[PBEsol] RuNi3SiGe3 in Pm: density of states within about 0.2 eV of the Fermi energy = 0.280 states/eV per atom
[CHGNet 0.3.0 (machine-learned potential)] LaCrGe3 in P63/mmc, -1% equibiaxial strain in (0001): volume = 19.1 Å³/atom [experimental value: unstrained LaCrGe3 (P63/mmc): volume 19.20 Å³/atom (295 K, diffraction)]
[HSE06@PBE] HfO2 in P42/nmc, +1.5% shear strain between [001] and [100]: calculated E_gap = 6.47 eV [experimental value: unstrained HfO2 (phase not stated): band gap 5.6 eV]
[PBEsol] IrNiSi2 in Pm: ρ = 9.698 g cm⁻³, avg. NN distance r_NN = 2.331 Å, cell parameter a = 7.860 Å, lattice parameter b = 3.420 Å, c lattice constant = 7.872 Å, β (conventional cell) = 96.31 degrees